DFT results

| Crystal | Space group | System | Functional | Remark | Result | experiment |
|---|---|---|---|---|---|---|
| La2RuAlO6 | P4/mmm | at 5 GPa | DFT-PBE | doubtful | net magnetization 0.02 μB/atom | - |
| alpha-aluminum hydride | - | pressurized to 3 GPa | GW (G0W0 from PBE) | - | calculated E_g 4.70 eV | AlH3 (R-3c) at ambient pressure: optical gap 3.72 eV (powder, UV-vis diffuse reflectance absorption edge) |
| VCo2Al | Fm-3m | - | DFT-r2SCAN | - | average volume per atom 11.8 A^3/atom | - |
| ordered Ta0.5Nb0.5C | R-3m | - | DFT-PBEsol | - | lowest zone-centre optic mode frequency (negative when imaginary) 108.3 1/cm | - |
| Cu3O2Se | P-6m2 | pressurized to 5 GPa | DFT-PBEsol | - | calculated E_g 0.00 eV | - |
| TiRu2IrO8 | Pmmm | - | SevenNet-0 (machine-learned potential) | - | average volume per atom 10.9 A^3/atom | - |
| ordered ZrSi0.5Ge0.5 | Pmn21 | -2% biaxial strain parallel to (001) | DFT-r2SCAN | - | calculated E_g 0.00 eV | - |
| titanium carbide | P3m1 | - | rSCAN | - | calculated E_g 0.00 eV | - |